Calculated properties

## Mo6AlPt (Pm-3)
DFT-LDA results
bulk modulus: 278 GPa

## cubic Na3Bi, neutral Na monovacancy (next to 4 Bi and 4 Na), Bi-rich limit, 32-atom supercell
r2SCAN meta-GGA results
formation energy: 0.05 eV

## Y2Sc3Al3N8 (Pmm2)
GGA-PBE results
volume: 11.4 Å³/atom

## rhombohedral WS2, two-dimensional (2D) nanosheet, N = 3 layers
rev-vdW-DF2 results
calculated band gap: 1.22 eV
lab value: WS2 (R3m): optical gap = 2.0 eV (nanostructure, 1 layer, 295 K, photoluminescence)

## (11-20) LiNbO3-type MgSiO3 surface, 4.9 Å thick
GGA-PBE results
ionization energy: 6.26 eV

## Ge2SSe (P2_1/m)
DFT-LDA results
remark: doubtful: it includes the strain energy of another functional's geometry
formation energy: -0.23 eV/atom

## beta-InSe (P6_3/mmc)
MACE-MPA-0+D3(BJ) (machine-learned potential) results
volume: 30.4 Å³/atom

## In5P2As3 (R3m), (11-20) surface, 8.6 Å film
PBE+D3(BJ) results
ionization energy: 4.94 eV

## (001) NaMnF4 surface (P2_1/c), 8.4 Å thick
GGA-PBE results
mean distance to the nearest neighbour: 1.927 Å
distance between the film's outermost nuclei: 7.183 Å
shortest distance between two atoms: 1.823 Å

## Ti2HfCN2 (P-3m1)
GGA-PBEsol results
density of states within about 0.4 eV of the Fermi level: 0.322 states/eV per atom

## MgCl2 (Pmma), two-dimensional (2D) nanosheet, N = 2 layers
r2SCAN+D3(BJ) results
cleavage energy: 0.21 J/m2

## Ru4Ge3Si (R3), neutral antisite Ru on the Si sublattice, pure-element reservoirs, 32-atom supercell
WC results
remark: doubtful: it includes the strain energy of another functional's geometry
formation energy: 2.84 eV

## (110) GaP surface, 9.6 Å thick
HSE06@PBE results
ionization energy: 5.75 eV
lab value: ionisation energy = 6.01 eV ((110) face)

## ZrSiS (P4/nmm), (100) surface, 16.0 Å film
GGA-PBEsol results
remark: doubtful: it includes the strain energy of another functional's geometry
surface energy: 1.80 J/m2

## IrCu2Al3 (C2/m), substitutional Ge impurity at the Al site (14-fold site), substituted fraction x = 1/12
GGA-PBEsol results
density of states within about 0.4 eV of the Fermi level: 0.276 states/eV per atom

## TiMoSi4 (F222)
GGA-PBEsol results
density of states within about 0.2 eV of the Fermi level: 0.363 states/eV per atom

## niccolite (NiAs)
vdW-DF-cx results
density of states within about 0.4 eV of the Fermi level: 0.609 states/eV per atom

## Hf5TiCr2N8 (I4/mmm)
vdW-DF2 results
remark: doubtful: it includes the strain energy of another functional's geometry
formation energy: -1.54 eV/atom

## 2H-WTe2
r2SCAN+rVV10 results
remark: doubtful
hole mass (harmonic mean over directions): 0.468 m_e

## SrCd (Pm-3m), Ca substituting for Sr, 1 in 16
optB88-vdW results
remark: doubtful: it includes the strain energy of another functional's geometry
substitution energy: 0.05 eV

## (100) WPtPd surface (Imm2), 4.1 Å thick
GGA-PBE results
density of states within about 0.2 eV of the Fermi level: 0.971 states/eV per atom

## W2Mo2Se7Te (Pm), sheet, 1 layer
PBE+D3(BJ) results
remark: doubtful
electron affinity: 3.76 eV

## In3PAs2 (I-4m2), (100) surface, 8.5 Å film
GGA-PBEsol results
ionization energy: 4.99 eV

## TiRu3O8 (R-3), neutral interstitial H, 24-atom host supercell
GGA-PBEsol results
largest shift of a host atom: 0.247 Å